HSE06@PBE predicts that a thin (001)-oriented layer of AlN (thickness ≈ 8 Å, In substituted for the outermost Al) has a calculated energy band gap of 1.05 eV. DFT-PBE predicts that rock-salt PbSe has a Voigt–Reuss–Hill shear modulus of 26.53 GPa, a VRH-averaged elastic modulus E of 66.86 GPa, an elastic stiffness constant C11 of 112.9 GPa, an elastic stiffness constant C12 of 13.24 GPa, an elastic stiffness constant C44 of 16.90 GPa and a Poisson's ratio (Voigt–Reuss–Hill average) of 0.260. Experimentally, it has a shear modulus of 25.9 GPa (clausthalite), a Young's modulus of 64.8 GPa, a C11 of 123.7 GPa (300 K), a C12 of 19.8 GPa (rock salt, 195.8 K), a C44 of 16.42 GPa (rock salt, 195.8 K) and a Poisson's ratio of 0.29 (300 K, from measured sound speeds, ultrasonic pulse-echo). PW91 gives an ordered Cd0.5Hg0.5S(11-20) slab (P3m1) (film thickness 6.2 Å) an IP of 6.01 eV. DFT-PBEsol predicts that neutral V(S) (site 3 of 3) in ordered ZnS0.6Se0.4 (Cm) (30-atom host supercell) has a calculated maximum gap around the Fermi energy of 1.425 eV and a calculated highest occupied to lowest unoccupied eigenvalue gap of 1.425 eV. PET-OMat-S (machine-learned potential) gives neutral V(N) in ordered Sc0.5Ga0.5N (R-3m) (28 atoms per supercell, pure elements as reference) a defect formation enthalpy ΔHf of 3.08 eV. DFT-PBEsol gives the (010) surface of AgGaSSe (Cc) (8.2 Å film) a mean distance to the closest neighbouring atom of 2.372 Å, a slab thickness between the outermost nuclei of 7.277 Å and a minimum nearest-neighbour distance of 2.296 Å. rev-vdW-DF2 predicts that a two-dimensional (2D) nanosheet of GeSb2SeTe3 (R3m) (1-layer) has a calculated energy band gap of 0.72 eV. rev-vdW-DF2 predicts that I(Te) in NbWS3Te (P3m1) (1 in every 4, with +0.8% equibiaxial strain parallel to (0001) in the ordered crystal's frame) has an a-axis lattice constant of 3.338 Å, a c of 12.47 Å, an average of the 3 shortest interatomic distances from the doping site of 2.747 Å and a volume change per atom of -0.407 %. DFT-r2SCAN gives neutral V(F) in LaH2F (P6/mmm) (32 atoms per supercell, pure elements as reference) a defect formation enthalpy ΔHf of 6.66 eV. DFT-r2SCAN gives a neutral Al vacancy in AlBN2 (R3m) (28-atom cell) (remark: doubtful) a largest single-site spin moment (m_max) of 0.621 μ_B. HSE03 predicts that an ordered Mg0.5Zn0.5O(110) slab (P4/mmm) (film thickness 4.2 Å) has an IP of 5.40 eV. DFT-PBEsol predicts that CaC2 (I4/mmm) has a ΔEf of 0.06 eV per atom. When CaC2 (I4/mmm) is measured, the formation enthalpy is -62.7 kJ/mol (298 K).